Simulation summary

[GGA-PBE] NiAs-type CrTe, ferromagnetic order: DOS within ~0.4 eV of EF = 0.651 states/eV per atom, spin polarisation near the Fermi level = 35.33 %, largest single-site spin moment (m_max) = 3.154 Bohr magnetons; vs experimental value: CrTe (NiAs type, P63/mmc): ordered moment 2.45 μB (for Cr)
[r²SCAN+rVV10] NbPt3S6Se2 (P2/m) (remark: doubtful): DOS within ~0.4 eV of EF = 0.332 states/eV per atom
[LAK] MnFe₂Pt₃Ni₆ intermetallic (No. 25), +3.6% (100) biaxial strain: DOS within ~0.4 eV of EF = 0.452 states/eV per atom, spin polarisation near the Fermi level = -39.10 %, largest single-site spin moment (m_max) = 3.867 Bohr magnetons
[r²SCAN+rVV10] Sb₃B₅N₈ (No. 156): DOS within ~0.4 eV of EF = 0.068 states/eV per atom
[GGA-PBE] ordered CoPdSi₀.₅Ge₀.₅ (No. 6), using the Co₂Ni₂SiGe cell parameters: DOS within ~0.4 eV of EF = 0.624 states/eV per atom
[GGA-PBE] TaMnFe₄ intermetallic (No. 187): DOS within ~0.4 eV of EF = 1.010 states/eV per atom, spin polarisation near the Fermi level = 2.42 %, largest single-site spin moment (m_max) = 3.260 Bohr magnetons
[DFT-LDA] tantalum tungsten molybdenum selenide TaWMo₂Se₈ (No. 25), [100], [001] shear strain component = +2.25% (remark: doubtful): DOS within ~0.4 eV of EF = 0.269 states/eV per atom
[AM05] Pd₈In₃Bi intermetallic (No. 187): DOS within ~0.4 eV of EF = 0.460 states/eV per atom
[GGA-PBEsol] lead tin niobium oxide Pb₂SnNb₃O₉ (No. 123), [001], [100] shear strain component = +1.5%: DOS within ~0.4 eV of EF = 0.349 states/eV per atom, ΔE vs. the undeformed cell = -0.003 meV/atom, shear stress τ = 0.088 GPa
[WC] Ti₂TaMoAl₁₂ intermetallic (No. 123), [110], [001] shear strain component = +4.5%: DOS within ~0.4 eV of EF = 0.344 states/eV per atom
[GGA-PBE] Nb₃VC₃Si (No. 156), uniaxial strain ∥ [1-100]: -3%, transverse dimensions constant: DOS within ~0.4 eV of EF = 0.494 states/eV per atom, ΔE vs. the undeformed cell = 14.38 meV/atom, uniaxial stress σ (positive in tension) = -12.76 GPa
[DFT-LDA] TaW3S7Se (P3m1), +3% biaxial strain in the (0001) plane: DOS within ~0.4 eV of EF = 0.184 states/eV per atom
[GGA-PBE] ordered Hf₀.₃₇₅Ti₀.₆₂₅Si (No. 6), +1% (001) biaxial strain (remark: doubtful: the average over energy may be far from the value at the Fermi level itself, and can even change the other way): DOS within ~0.4 eV of EF = 0.401 states/eV per atom
[GGA-PBE] manganese silicide Mn₂Si₅ (No. 123): DOS within ~0.4 eV of EF = 0.627 states/eV per atom, spin polarisation near the Fermi level = -23.86 %, largest single-site spin moment (m_max) = 0.487 Bohr magnetons
[vdW-DF-C09] ordered W₀.₆Mo₀.₄Si₂ (No. 12), +1% uniaxial deformation along [001]: DOS within ~0.4 eV of EF = 0.120 states/eV per atom
[GGA-PBEsol] TaWCN (P31m), on the lattice of TaNbCN: DOS within ~0.4 eV of EF = 0.129 states/eV per atom
[GGA-PBEsol] niobium platinum phosphide Nb₄Pt₃P₈ (No. 115): DOS within ~0.4 eV of EF = 0.464 states/eV per atom
[r²SCAN] V2S2SeTe (P3m1): DOS within ~0.4 eV of EF = 0.338 states/eV per atom, spin polarisation near the Fermi level = -30.77 %, largest single-site spin moment (m_max) = 0.999 Bohr magnetons
[PW91] MoSiC₂ (No. 156): DOS within ~0.4 eV of EF = 0.427 states/eV per atom
[r²SCAN] zirconium tantalum carbide Zr₂Ta₅C₇ (No. 12), +1.6% uniaxial deformation along [001]: DOS within ~0.4 eV of EF = 0.285 states/eV per atom
[r²SCAN] ZrAl3-type MnPd₃, ferromagnetic order (remark: doubtful): DOS within ~0.4 eV of EF = 0.619 states/eV per atom, spin polarisation near the Fermi level = -25.04 %
[GGA-PBE] Fe₇Co₃Pd₃Ni intermetallic (No. 99), +3.6% biaxial (001) strain at constant perpendicular cell length (remark: doubtful: the average over energy may be far from the value at the Fermi level itself, and can even change the other way): DOS within ~0.4 eV of EF = 0.962 states/eV per atom, spin polarisation near the Fermi level = -68.87 %
[PBE+D3(BJ)] tantalum tungsten selenide TaWSe₄ (No. 12), +3% uniaxial deformation along [001] (remark: doubtful): DOS within ~0.4 eV of EF = 0.451 states/eV per atom
[GGA-PBE] ordered Hf₀.₇₅Ti₀.₂₅Te₂ (No. 10): DOS within ~0.4 eV of EF = 0.328 states/eV per atom
[MS2] ordered WVGe₁.₅Si₂.₅ (No. 6): DOS within ~0.4 eV of EF = 0.317 states/eV per atom
[GGA-PBE] chromium antimonide CrSb₂ (No. 34), -2.4% uniaxial deformation along [010]: DOS within ~0.4 eV of EF = 0.298 states/eV per atom, largest single-site spin moment (m_max) = 3.080 Bohr magnetons; vs experimental value: unstrained CrSb2 (marcasite, Pnnm): ordered moment 1.94 μB (for Cr, neutron diffraction)
[GGA-PBEsol] WPt₆Al₆ intermetallic (No. 8): DOS within ~0.4 eV of EF = 0.402 states/eV per atom
[DFT-LDA] Ta2WReS8 (Pmm2): DOS within ~0.4 eV of EF = 0.217 states/eV per atom
[RPBE] niobium tungsten titanium oxide NbWTi₂O₈ (No. 6), -1.5% biaxial (001) strain at constant perpendicular cell length: DOS within ~0.4 eV of EF = 0.404 states/eV per atom
[PBE+D3(BJ)] vanadium manganese oxide VMn₃O₈ (No. 166), +1.5% uniaxial deformation along [11-20]: DOS within ~0.4 eV of EF = 0.303 states/eV per atom, largest single-site spin moment (m_max) = 2.901 Bohr magnetons, ΔE vs. the undeformed cell = 2.094 meV/atom, uniaxial stress σ (positive in tension) = 4.345 GPa
[GGA-PBEsol] MnOTe (No. 44), +2% (001) biaxial strain: DOS within ~0.4 eV of EF = 0.461 states/eV per atom, largest single-site spin moment (m_max) = 2.877 Bohr magnetons, ΔE vs. the undeformed cell = 3.144 meV/atom, mean in-plane stress σ∥ (positive = tensile) = 1.310 GPa
[PBE+D3(BJ)] tungsten rhenium sulfide WReS₄ (No. 164) (remark: doubtful): DOS within ~0.4 eV of EF = 0.448 states/eV per atom